Simulation summary

Sr$_2$PbB$_3$P$_3$O$_{15}$ (space group C2, No. 5) (uniaxial strain ∥ [100]: +2%) was studied in HSEsol, where its computed direct gap E$_g$,dir equals 6.709 eV.
C$_8$H$_9$NOS (space group P$\bar{1}$, No. 2) (at 3 GPa) was studied in GW (G0W0 from r2SCAN), where its computed direct gap E$_g$,dir equals 5.574 eV.
Al2Te3 (space group I41md) was studied in M06-SX, where its computed direct gap E$_g$,dir equals 2.724 eV and its median photon energy hν for optical transitions equals 5.396 eV. In the lab, Al2Te3 (hexagonal, P63mc) shows a band gap of 2.2 eV.
GaBN2 (space group P3m1) (+2% biaxial strain in the (0001) plane, other dimensions held) was studied in HSE06, where its computed direct gap E$_g$,dir equals 4.696 eV and its harmonic average of the effective mass of holes over crystal directions equals 0.665 m_e.
Within HSE06, baddeleyite-type TiO$_2$ (space group P2$_1$/c, No. 14) is found to have a computed direct gap E$_g$,dir of 3.990 eV and a harmonic average of the effective mass of holes over crystal directions of 1.019 m_e. Experimentally, TiO2 (anatase, I41/amd) has a smallest direct gap of 3.98 eV (experiment quoted from earlier work) and a hole mass of 0.8 m_e (298 K).
Within HSE12, Tl$_2$Ni$_3$Se$_4$ (space group Fmmm, No. 69) (applied [010]–[100] shear of +1.2%) is found to have a computed direct gap E$_g$,dir of 1.379 eV.
Within PBEsol, ordered Sr₀.₅Ca₀.₅InAlTe₄ (space group P422) is found to have a computed direct gap E$_g$,dir of 0.871 eV.
Within LAK, Ca2ScSbO6 (space group Fm-3m) is found to have a computed direct gap E$_g$,dir of 4.936 eV.
Within rev-vdW-DF2, HfGeSeTe$_3$ (space group Cmc2$_1$, No. 36) is found to have a computed direct gap E$_g$,dir of 0.481 eV.
Within HSE06@PBE, LaYAl$_2$O$_6$ (space group Imm2, No. 44) (uniaxial strain ∥ [100]: -0.8%) is found to have a computed direct gap E$_g$,dir of 6.021 eV.
C$_{28}$H$_{32}$CdO$_9$ (space group C2, No. 5) (at 3 GPa) was studied in DD-RSH-CAM+SOC, where its computed direct gap E$_g$,dir equals 4.977 eV.
Within DD-r2SCANH, NaScS$_2$ (space group R$\bar{3}$m, No. 166) (uniaxial strain ∥ [11$\bar{2}$0]: +3%) is found to have a computed direct gap E$_g$,dir of 3.841 eV.
trigonal As₂Br₂MoW (space group P3m1) ((0001) in-plane biaxial strain of +2%) was studied in evGW0@PBEsol, where its computed direct gap E$_g$,dir equals 1.239 eV.
Within M08-SO, Rb$_2$AgTlF$_6$ (space group C2/m, No. 12) is found to have a computed direct gap E$_g$,dir of 5.946 eV.
ZnSnSSe (space group P63mc) was studied in vdW-DF-cx, where its computed direct gap E$_g$,dir equals 1.055 eV.
GeSe$_2$ (space group I$\bar{4}$2d, No. 122) ((110)-plane biaxial strain: -1%) was studied in HSE06, where its computed direct gap E$_g$,dir equals 2.815 eV, its strain energy equals 0.673 meV/atom and its half-trace of the in-plane stress tensor (compression negative) equals -0.372 GPa. When unstrained GeSe2 (P21/c) is measured, the band gap is 2.5 eV (crystalline).